Calculations on Bi4Mg2CaSrCs4 (P1) with sX-LDA yield a calculated band gap Eg of 0.7 eV. Calculations on LuPO4 (I41/amd) (on the lattice of LuSbO4) with HSE06 hybrid DFT yield an average nearest-neighbor distance of 1.723 angstrom and an average distance from the P site to its 4 nearest neighbors of 1.576 angstrom. Calculations on Sn2TaZr3 (P-3m1) with SG4 yield a calculated band gap Eg of 0.0 eV. With LAK, we obtain for HfLa2SrO6 (R-3) an effective mass of electrons of 0.61 m₀. When unstrained O2 (β, R-3m) is measured, a = 3.307, c = 11.256 Å (38 K). Calculations on β-oxygen (O) (+1% equibiaxial strain in (0001)) with HSE06+D3 (remark: doubtful: two programs disagree under rVV10) yield a cell parameter a of 3.458 angstrom, a lattice parameter c of 11.21 angstrom, an average nearest-neighbor distance of 1.210 angstrom, a smallest first-neighbour distance of oxygen of 1.210 angstrom, a distance from O to its farthest first-shell neighbor of 1.210 angstrom and an εzz (z normal to the (0001) plane) of -0.395 %. Calculations on SnAuCo (I4/mmm) with r2SCAN meta-GGA yield a volume of 17 Å^3/atom. With MACE-MPA-0+D3(BJ) (machine-learned potential), we obtain for BiSbO4 (Cmc21) a lowest Γ-point phonon frequency excluding acoustic modes (imaginary reported as negative) of 62.04 cm⁻¹. With rVV10, we obtain for C12H24N2S2 (P-1) a volume of 9 Å^3/atom. With r2SCAN meta-GGA, we obtain for Y2NiAl4Ge2 (I4/mmm) (-1.2% biaxial strain in the (110) plane) a volume of 18 Å^3/atom. Calculations on AgPdK5O2 (P4/mmm) (+2% strain along [001], no Poisson relaxation) with MACE-MPA-0 (machine-learned potential) yield an elastic strain energy of 1.685 meV/atom and a σ_uniaxial (tensile > 0) of 0.813 GPa. Calculations on ScZr2In3 (Cmmm) with PET-MAD-S 1.6 (machine-learned potential) yield a volume of 22 Å^3/atom. Calculations on C6H2B2Cl2Se4 (P-1) (-2% biaxial strain in the (001) plane) with rVV10 yield a volume of 18 Å^3/atom. With rev-vdW-DF2, we obtain for Pt4VSe10 (C2/m) a N(E) within ~0.4 eV of EF of 0.375 states/eV per atom, a spin polarization near the Fermi level of 42.19 % and a largest local spin magnetic moment μ_spin of 1.432 μB. With r2SCAN meta-GGA, we obtain for Al2Au2SeS3 (C2) a formation energy from the elements of -0.7 eV/atom. Measurements on unstrained TiMgO3 (R-3) find a volume of 10.25 Å³/atom (diffraction). With PET-MAD-S 1.6 (machine-learned potential), we obtain for LiNbO3-type TiMgO3 (R3c) (+1% equibiaxial strain in (0001)) a volume of 10 Å^3/atom. With HSE12s, we obtain for BiGaRh2Nb2 (I-42d) a bulk modulus B0 of 174 GPa. Calculations on GaAl3S4Te2 (Cm) with rMS-RPBEl yield a calculated band gap Eg of 0.3 eV. Calculations on Ca4Cd2As2BiSb (Cm) with PET-OMAD-S+D3(BJ) (machine-learned potential) yield a Voigt–Reuss–Hill shear modulus of 25.32 GPa, a Hill-averaged Young's modulus of 64.09 GPa, a Voigt-Reuss-Hill Poisson ratio ν_VRH of 0.265, a polycrystalline P-wave velocity of 3.754 km/s, a polycrystalline transverse sound velocity of 2.122 km/s and a Debye temperature ΘD from the average sound velocity of 238.5 K. With BEEF-vdW, we obtain for NiV7 (Im-3m) a Voigt-Reuss-Hill Poisson ratio ν_VRH of 0.382, a polycrystalline P-wave velocity of 6.178 km/s, a polycrystalline transverse sound velocity of 2.704 km/s and a Debye temperature ΘD from the average sound velocity of 386.1 K. Experimentally, TiBaO3 (Pm-3m) at ambient pressure has a volume of 13.61 Å³/atom (diffraction). Calculations on cubic TiBaO3 (at a pressure of 8 GPa) with rigid-ion Morse (force field) yield a volume of 12 Å^3/atom. Calculations on cubic Laves phase YCo2 (Fd-3m) with GGA-PBEsol (remark: without LO-TO splitting) yield a maximum zone-center phonon frequency (no LO-TO splitting) of 250 cm⁻¹. With r2SCAN+SOC, we obtain for CuRu2Co (P4/mmm) a N(E) within ~0.2 eV of EF of 1.173 states/eV per atom, a largest local spin magnetic moment μ_spin of 1.433 μB and a maximum on-site orbital magnetic moment (absolute value) of 0.057 μB. With N12-SX, we obtain for In3S4 (Cmmm) a N(E) within ~0.2 eV of EF of 0.116 states/eV per atom. With vdW-DF3-opt2, we obtain for CuLa4O7 (C2/m) (at a pressure of 10 GPa) a N(E) within ~0.4 eV of EF of 0.059 states/eV per atom.